{"formula": "AlNaSi", "sg": "P4/nmm", "xc": "PBE", "remark": "without LO-TO splitting", "highest zone-center phonon frequency [cm⁻¹]": 394}
{"formula": "hexagonal CsMgCl3", "sg": "P63/mmc", "xc": "PBEsol", "mean electron effective mass [electron masses]": 0.38}
{"formula": "NbTa2N3", "sg": "P-6m2", "xc": "PBEsol", "volume [Å³ per atom]": 11}
{"formula": "ordered ZnSe0.5Te0.5", "sg": "P3m1", "case": "biaxial ε∥ = +2%, (0001) plane", "observed": "unstrained ZnSe0.5Te0.5 (alloy, F-43m): band gap = 2.3 eV", "xc": "HSE06@PBE", "calculated smallest direct gap [eV]": 1.345}
{"formula": "cubic perovskite SnSrO3", "xc": "CHGNet 0.3.0 (machine-learned potential)", "lowest optical phonon at the zone centre (negative if imaginary) [cm⁻¹]": -71.05}
{"formula": "Ge5Si2C3", "sg": "R3m", "xc": "PET-OMat-S (machine-learned potential)", "elastic constant C44 [GPa]": 53.33}
{"formula": "Co3HgC", "sg": "Pm-3m", "xc": "r²SCAN", "density of states within about 0.2 eV of the Fermi level [states/eV per atom]": 0.509, "spin polarisation near the Fermi level [%]": -55.38, "largest spin moment on one atom [μB]": 1.686}
{"formula": "CdRb2SeSO6", "sg": "R3m", "xc": "mBJ", "calculated band gap [eV]": 5.7}
{"formula": "FeCrGe", "sg": "P-62m", "xc": "PET-OMat-S (machine-learned potential)", "remark": "doubtful: it relaxed to a cell whose proportions differ from the given one's by over 8%", "shear modulus (Hill average) [GPa]": 67.36, "Young's modulus (Hill average) [GPa]": 169.1, "elastic constant C11 [GPa]": 207.8, "elastic constant C12 [GPa]": 49.75, "elastic constant C13 [GPa]": 93.20, "elastic constant C33 [GPa]": 149.0}
{"formula": "In2CuPS2", "sg": "I-4m2", "case": "pressurized to 6 GPa", "xc": "PBEsol", "remark": "doubtful: the gap is so narrow that the bands may be crossed or inverted", "calculated band gap [eV]": 0.1}
{"formula": "ZrMgO3", "sg": "P4mm", "xc": "SCAN", "calculated smallest direct gap [eV]": 3.148}
{"formula": "smithsonite (ZnCO3)", "sg": "R-3c", "case": "-0.8% biaxial strain in the (0001) plane", "observed": "unstrained ZnCO3 (R-3c): volume = 9.39 Å³/atom (diffraction)", "xc": "PBEsol", "volume [Å³ per atom]": 9}